{"formula": "tetragonal RuPt₂Ni", "sg": "P4/mmm, #123", "xc": "PBE", "atomic volume [Å³ per atom]": 14.0}
{"formula": "rhombohedral SnZnO₂", "sg": "R3m, #160", "xc": "MACE-MPA-0 (machine-learned potential)", "E_form [eV atom⁻¹]": -1.27}
{"formula": "tetragonal MnFe₃", "sg": "P4/mmm, #123", "xc": "PBEsol", "E_form [eV atom⁻¹]": 0.04}
{"formula": "orthorhombic SrPbRu₂O₆", "sg": "Amm2, #38", "case": "+2.4% biaxial strain in the (001) plane", "xc": "PBEsol", "a-axis length [Å]": 7.575, "cell length b [Å]": 3.294, "unit-cell edge length c [Å]": 9.836, "mass per unit volume [g/cm^3]": 8.023, "average nearest-neighbor distance [Å]": 2.107, "distance from ruthenium to the closest atom in its first coordination shell [Å]": 1.957}
{"formula": "monoclinic Al₈O₈TeSe₃", "sg": "C2/m, #12", "case": "at 5 GPa", "xc": "PBEsol", "largest O–ligand distance in the first coordination shell [Å]": 1.914, "relative change in volume ΔV/V0 [%]": -3.706}
{"formula": "trigonal Pb₂Si₄C₅Ge", "sg": "P3m1, #156", "xc": "r2SCAN+rVV10", "theoretical energy gap [eV]": 0.00}
{"formula": "monoclinic HfZrTi₂Si₈", "sg": "Cm, #8", "xc": "r2SCAN", "atomic volume [Å³ per atom]": 15.3}
{"formula": "cubic KSrLaTeO₆", "sg": "F4̄3m, #216", "xc": "r2SCAN", "atomic volume [Å³ per atom]": 15.0}
{"formula": "monoclinic In₂AsAlN₄", "sg": "Pm, #6", "xc": "PET-OMat-S (machine-learned potential)", "G_VRH [GPa]": 40.34, "E_VRH [GPa]": 107.7, "Voigt-Reuss-Hill Poisson ratio ν_VRH": 0.335, "speed of sound (longitudinal, polycrystalline) [km s⁻¹]": 5.428, "polycrystalline transverse sound velocity [km s⁻¹]": 2.704, "Debye temperature from elastic constants [K]": 369.7}
{"formula": "rhombohedral Bi₂RuFeO₆", "sg": "R3, #146", "case": "+3.6% uniaxial strain along [0001]", "xc": "PBE", "magnetic moment [Bohr magnetons per atom]": 0.51}
{"formula": "antifluorite magnesium silicide", "xc": "r2SCAN+SOC", "atomic volume [Å³ per atom]": 21.1, "experiment": "volume 21.22 Å³/atom (diffraction)"}
{"formula": "orthorhombic MnZrO₂Br₂", "sg": "Pmm2, #25", "xc": "rev-vdW-DF2", "conduction-band effective mass [m_0]": 1.93}